At the rev-vdW-DF2 level, GaBNP [P3m1] (on the lattice of AlBNP) shows a DOS within ~0.2 eV of E_F of 0.155 states/eV per atom and a mean carrier speed at the Fermi energy of 11.81 10⁵ m/s.

According to DFT (LDA), In2PSb [P-4m2] (remark: doubtful) has an elastic constant C44 of 33.11 GPa, a polycrystalline Poisson's ratio ν (Hill average) of 0.309, an empirical Vickers hardness estimate of 3.731 GPa, a polycrystalline P-wave velocity of 4.047 km s⁻¹, a v_t (polycrystal) of 2.128 km s⁻¹ and a Debye temperature derived from elastic moduli of 230.3 K.

At the DFT-PBE level, GaI₃O₉ [P6₃] (+3.6% biaxial strain in the (0001) plane, other dimensions held) shows a ⟨d_NN⟩ of 1.849 Å, a smallest first-neighbour distance of gallium of 2.023 Å and a maximum first-shell Ga–neighbour separation r_max of 2.041 Å.

At the DFT-PBE level, ordered Hf₀.₅Zr₀.₂₅Ti₀.₂₅O₂ [Cmm2] (-2% uniaxial strain along [100]) shows a harmonic mean of the directional hole effective masses of 2.016 m_e, an energy relative to the unstrained structure of 5.926 meV/atom and a σ (uniaxial, tension positive) of -7.519 GPa.

According to DFT-PBEsol, HfWN₂ [P6̄] has an average volume per atom of 11.3 A^3/atom.

At the r2SCAN+D3(BJ) level, niobium pentafluoride (NbF₅) [I4/m] shows a lowest zone-center optical phonon frequency (negative if imaginary) of -129.5 cm⁻¹, an average ε_∞ of 2.418, an isotropically averaged refractive index n(λ → ∞) of 1.555 and a n_e − n_o of -0.023.

As measured, unstrained MnPS3 (monoclinic layered, antiferromagnetic, C2/m) has an ordered moment of 4.43 μB (for Mn, neutron powder diffraction). According to DFT (r2SCAN), manganese phosphorus trisulfide (MnPS₃) [C2/m] (+2.25% uniaxial strain along [010]) (remark: doubtful: the result may have an error that comes from the set-up or the analysis) has a maximum spin magnetic moment on a single atom of 4.396 Bohr magnetons.

At the DFT-PBE level, DyTiFe₅Co₆ [Imm2] shows an E_f of -0.13 eV atom⁻¹.

At the DFT-PBEsol level, InScO₃ [P6₃/mmc] shows a lowest zone-center optical phonon frequency (negative if imaginary) of 69.32 cm⁻¹.

According to DFT-PBEsol, a two-dimensional (2D) nanosheet of ordered In₀.₅Ga₀.₅S₀.₅Se₀.₅ has a lowest zone-center optical phonon frequency (negative if imaginary) of 47.53 cm⁻¹.

As measured, Sr2Si (Pnma) has a = 8.11, b = 5.15, c = 9.54 Å (diffraction, on the paper's own axes). At the DFT-PBE level, orthorhombic distrontium silicide (-1.5% biaxial strain in the (010) plane) shows a length of lattice vector a of 8.008 Å, a lattice parameter b of 5.208 Å, a lattice constant c of 9.466 Å, a theoretical density of 3.421 g/cm^3, a ⟨d_NN⟩ of 3.172 Å and a smallest first-neighbour distance of silicon of 3.149 Å.

At the PBE0 level, NdPO4 [P6222] shows a calculated band-gap energy of 6.35 eV.

According to RPBE, a sheet of LiBiCl4 has a conduction band minimum below the vacuum level of 4.81 eV.

According to DFT (LDA), a two-dimensional (2D) nanosheet of germanium monosulfide (GeS) (+1.6% uniaxial strain in its plane, at right angles to a shortest lattice vector) has a m_e* of 0.18 m_e.

As measured, unstrained Ba2FeWO6 (Fm-3m) has a volume of 13.46 Å³/atom (diffraction). At the CHGNet 0.3.0 (machine-learned potential) level, Ba₂FeWO₆ double perovskite [Fm3̄m] (+2% biaxial strain in the (001) plane) shows an average volume per atom of 14.4 A^3/atom.

At the hybrid DFT (HSE06) level, MgCdZnO₃ [P3m1] (+1% biaxial strain in the (0001) plane, other dimensions held) shows a calculated minimum direct band gap of 1.353 eV.